| compound | symmetry | case | lab value | functional | average volume per atom [Å³/atom] |
|---|---|---|---|---|---|
| Cd2SeSO8 | Amm2 | +1.6% biaxial strain in the (001) plane | - | PBE+D3(BJ) | 14.2 |
| Ge2STe | Pm | - | - | PET-MAD-S 1.6 (machine-learned potential) | 26.7 |
| GeSi5 | I-4m2 | under biaxial strain of -1% in the (110) plane | - | Tersoff (force field) | 20.2 |
| cuprite (dicopper oxide) | - | - | volume 12.97 Å³/atom (diffraction) | PET-OMat-S (machine-learned potential) | 13.1 |